ZrNb2N3 (Immm), +1% biaxial strain in the (001) plane by LDA -> mean density of states in a window of roughly ±0.2 eV centred on E_F 0.369 states/eV per atom
ScBr₂ (Fm3̄m) by r²SCAN -> mean density of states in a window of roughly ±0.2 eV centred on E_F 2.006 states/eV per atom, mean Fermi speed 1.152 10⁵ m/s
ordered W₀.₅Mo₀.₅O₃, free-standing 2D crystal, +1.5% uniaxial strain along the shortest lattice vector, other dimensions fixed by HSE06 -> computed bandgap 2.39 eV
NiRb₂F₆ (Fm3̄m), biaxially strained by +3% in the (001) plane by AM05 -> computed bandgap 1.78 eV
Ge₂SbAsTe₅ (P3m1) by rev-vdW-DF2 -> cell length a 4.212 Å, lattice parameter c 16.90 Å, crystallographic density D_x 6.269 g/cm3, average nearest-neighbor distance 2.957 Å, shortest As nearest-neighbour distance 2.869 Å, distance from arsenic to the furthest atom in its first coordination sphere 3.047 Å
Sn₂Ag₃Co₃ (P4mm), P = 10 GPa by PBE -> cell length a 3.084 Å, lattice parameter c 12.53 Å, crystallographic density D_x 10.28 g/cm3, average nearest-neighbor distance 2.634 Å, average distance from the Co site to its first coordination shell 2.780 Å
ordered Hf₀.₅Zr₀.₅Se₂ (P4̄m2) by HSE06@PBE -> computed bandgap 1.17 eV
Cr3MnP4O16 (Pm) by PBE+U -> largest local spin magnetic moment μ_spin 3.910 Bohr magnetons
berlinite-type GaPO₄ by r²SCAN (remark: doubtful) -> harmonic average of the effective mass of holes over crystal directions 6.566 m0
B2 CoFe (Pm-3m) by PET-OMat-S (machine-learned potential) -> cell volume per atom 11.5 Å³ per atom; vs experimental value: volume = 11.66 Å³/atom (diffraction)
Hf₂GeO₆ (Immm) by MACE-MPA-0 (machine-learned potential) -> lowest zone-centre optic mode frequency (negative when imaginary) -221.4 cm^-1
hcp Fe (P63/mmc), +1.5% uniaxial strain along [11-20] by PET-OMAD-S (machine-learned potential) (remark: without LO-TO splitting) -> highest Γ-point phonon frequency 299 cm^-1
HfS₂, free-standing 2D crystal by HSE06@PBE -> computed E_g^dir 3.182 eV
PdCs₂Cl₄ (P4/mmm) by MACE-MPA-0 (machine-learned potential) -> cell volume per atom 39.8 Å³ per atom; vs experimental value: volume = 36.76 Å³/atom (diffraction)
MoTiSr₂O₆ (I4/m), uniaxial strain ∥ [100]: -4.5% by CHGNet 0.3.0 (machine-learned potential) -> ΔE vs. the undeformed cell 9.471 meV atom⁻¹, longitudinal stress in uniaxial tension (+) or compression (−) -5.772 GPa
SnGe7Si2 (R3m), +1% biaxial strain in the (0001) plane by PBE -> cell length a 4.130 Å, lattice parameter c 50.04 Å, crystallographic density D_x 4.604 g/cm3, average nearest-neighbor distance 2.490 Å, shortest Si nearest-neighbour distance 2.434 Å, distance from silicon to the furthest atom in its first coordination sphere 2.630 Å
Tl₆Sb₅Bi (P4̄m2) by r²SCAN (remark: doubtful) -> mean density of states in a window of roughly ±0.4 eV centred on E_F 0.153 states/eV per atom
wolframite WNiO₄, uniaxial strain ∥ [100]: +1% by r²SCAN (remark: not the ground state; without LO-TO splitting) -> highest Γ-point phonon frequency 873 cm^-1; vs experimental value: unstrained WNiO4 (monoclinic wolframite, P2/c): highest zone-centre phonon = 892 cm⁻¹ (single crystal, 300 K, polarized Raman scattering)
TaScO₄ (P2₁), lattice fixed to that of YTaO₄ by PBEsol -> elastic-constant Debye temperature T_D 471.9 K
ZrTaNbN3 (Amm2), +1.5% uniaxial strain along [100], other dimensions held by PBEsol -> average nearest-neighbor distance 2.200 Å, shortest Zr nearest-neighbour distance 2.254 Å, distance from zirconium to the furthest atom in its first coordination sphere 2.307 Å
TiLu₄O₄Se₄ (C2/m) by PBE -> formation enthalpy -2.67 eV per atom
WMoSe6 (P4mm) by r²SCAN -> cell volume per atom 34.8 Å³ per atom
ordered PbS₀.₂Te₀.₈ (I4/mmm) by PBE -> cell length a 4.582 Å, lattice parameter c 32.26 Å, crystallographic density D_x 7.740 g/cm3, average nearest-neighbor distance 3.154 Å
NiFeB₂ (Pmc2₁), [001], [010] shear strain component = +2.25% by PBEsol (remark: doubtful) -> mean density of states in a window of roughly ±0.2 eV centred on E_F 0.229 states/eV per atom